Calculated properties

AgSbTe$_2$ (silver antimony telluride) (Amm2) / PBEsol / DOS near E$_F$ (about ±0.2 eV) 0.429 states/eV per atom / Fermi velocity averaged over the Fermi surface 6.572 10⁵ m/s / Voigt–Reuss–Hill shear modulus 19.88 GPa / polycrystalline Young's modulus (Hill) 53.81 GPa / total energy with respect to the Cmmm structure -6.74 meV per atom / polycrystalline Poisson's ratio ν (Hill average) 0.353
ordered CuCl$_{0.5}$I$_{0.25}$Br$_{0.25}$ (I-4) / r2SCAN / volume 22 Å³ per atom
Ba2HfO4 (I4/mmm), -0.5% biaxial strain in the (110) plane / MACE-MPA-0 (machine-learned potential) / volume 17 Å³ per atom
Sn3Si5C8 (P3m1) / r2SCAN+rVV10 / volume 13 Å³ per atom
TaNi3 (Pmmn), -1% biaxial strain in the (001) plane / PBEsol / DOS near E$_F$ (about ±0.2 eV) 0.602 states/eV per atom / strain energy 3.111 meV per atom / ⟨σ$_∥$⟩ (tension positive) -4.138 GPa
ordered Hf$_{1.5}$Ti$_{0.5}$CrSi$_2$ (Amm2), +2% uniaxial strain along [100] / AM05 / DOS near E$_F$ (about ±0.2 eV) 0.559 states/eV per atom
NpP (neptunium monophosphide) (P-6m2) / PBEsol+SOC / calculated band-gap energy 0.0 eV
Ti$_5$CuNi$_2$ intermetallic (P4/mmm) / BEEF-vdW (remark: doubtful: it includes the strain energy of another functional's geometry) / energy relative to the I4/mmm ordering -1.205 meV per atom
C$_5$H$_4$N$_2$O$_3$S$_2$ (P-1), at 2 GPa / HSE06+D3 / cell parameter a 5.663 Å / lattice parameter b 7.215 Å / c-axis lattice parameter 8.690 Å / theoretical density 2.100 g/cm³ / mean NN distance 1.230 Å [experiment: C5H4N2O3S2 (P-1): a = 5.833, b = 7.459, c = 9.197 Å (293 K, X-ray diffraction, on the paper's own axes)]
yttrium cobalt oxide (Y$_3$CoO) (P4/mbm) / PBEsol / C33 172.6 GPa / C44 39.79 GPa / polycrystalline Poisson's ratio ν (Hill average) 0.302 / v$_L$ (polycrystal) 5.088 km/s / S-wave velocity of the polycrystalline material 2.712 km/s / Debye temperature from elastic constants 338.0 K
Ga2Al5P4As3 (R3m) / TPSS (remark: doubtful: it includes the strain energy of another functional's geometry) / ΔE$_f$ -0.5 eV per atom
vanadium boride (V$_3$B$_2$) (P4/mbm) / r2SCAN / volume 10 Å³ per atom [experiment: volume = 10.02 Å³/atom (diffraction)]
AuGaTe2 (I-42d) / PBEsol / ΔE$_f$ -0.2 eV per atom
MnB$_4$ (manganese tetraboride) (Immm), +0.5% biaxial strain in the (001) plane / PBEsol / volume 7 Å³ per atom [experiment: unstrained MnB4 (C2/m): volume = 7.33 Å³/atom (diffraction)]
Sn$_2$GeTe$_3$ (C2/c) / r2SCAN / cell parameter a 7.663 Å / lattice parameter b 13.23 Å / c-axis lattice parameter 7.637 Å / theoretical density 6.299 g/cm³ / mean NN distance 3.057 Å / lattice angle β of the conventional cell 109.3 deg
Cs$_2$NaScCl$_6$ (cesium sodium scandium chloride) (P4/mmm), P4/mmm order with 67% unlike pairs / r2SCANh (remark: doubtful: it includes the strain energy of another functional's geometry) / energy relative to the Fm-3m ordering 41.76 meV per atom
GaIn$_5$P$_4$Sb$_2$ (Pmm2), -0.8% biaxial strain in the (010) plane / HSE06 / calculated band-gap energy 0.6 eV
barium lead sulfide (Ba$_2$PbS$_3$) (P-3m1), P-3m1 order with 33% unlike pairs / LDA / calculated band-gap energy 1.8 eV
lanthanum nickel sulfide (La$_3$Ni$_2$S$_6$) (I4/mmm), +1.2% biaxial strain in the (001) plane / LDA / DOS near E$_F$ (about ±0.4 eV) 0.632 states/eV per atom
CaCrRh2 (P4/mmm), at 6 GPa / HSE06 / DOS near E$_F$ (about ±0.2 eV) 0.452 states/eV per atom / near-E$_F$ spin polarization 33.90 % / maximum local spin moment 2.977 Bohr magnetons
NaMg5 (P6/mmm), on the lattice of SrMg5 / SevenNet-l3i5 (machine-learned potential) / K$_0$ 23 GPa
Ag3TeO3F3 (R3) / HSE06 / calculated band-gap energy 1.6 eV
NbMo3CN3 (P3m1) / PBEsol+DMFT / calculated band-gap energy 0.0 eV
hafnium titanium carbide (HfTi$_2$C$_2$) (P3m1), at 5 GPa / HSE06 / calculated band-gap energy 0.0 eV